{"compound": "MgO (magnesium oxide)", "method": "r2SCAN", "calculated Eg [eV]": 5.3, "observed": "band gap = 7.7 eV (rock salt)"}
{"compound": "trigonal Sc2VN3", "space_group": "P-3m1", "system": "(10-10) facet, film thickness 13.3 Å", "method": "r2SCAN+D3(BJ)", "calculated Eg [eV]": 0.0}
{"compound": "rhombohedral InGaO3", "space_group": "R-3", "system": "(10-11) facet, film thickness 8.6 Å", "method": "HSE06@PBE", "calculated Eg [eV]": 2.8, "observed": "bulk InGaO3 (β-Ga2O3 type, C2/m): band gap = 3.3 eV (approximate)"}
{"compound": "2H-WSSe", "space_group": "P6_3mc", "system": "two-dimensional structure, 2 ML", "method": "LDA", "calculated Eg [eV]": 1.0, "observed": "WSSe (P3m1): optical gap = 1.89 eV (film, 1 layer, 4 K, reflectance contrast and photoluminescence)"}
{"compound": "ilmenite-type LiTaO3", "space_group": "R-3", "method": "HSE03", "calculated Eg [eV]": 5.6, "observed": "LiTaO3 (R3c): band gap = 4.8 eV"}
{"compound": "monoclinic Bi4Sb2STe8", "space_group": "C2/m", "system": "two-dimensional structure, 1-layer", "method": "HSE06", "calculated Eg [eV]": 1.1}
{"compound": "BiSbSeTe2", "space_group": "P21/m", "method": "r2SCAN+rVV10", "calculated Eg [eV]": 0.3}
{"compound": "orthorhombic Al2In2AsSb3", "space_group": "Cmm2", "method": "HSE03", "calculated Eg [eV]": 0.7}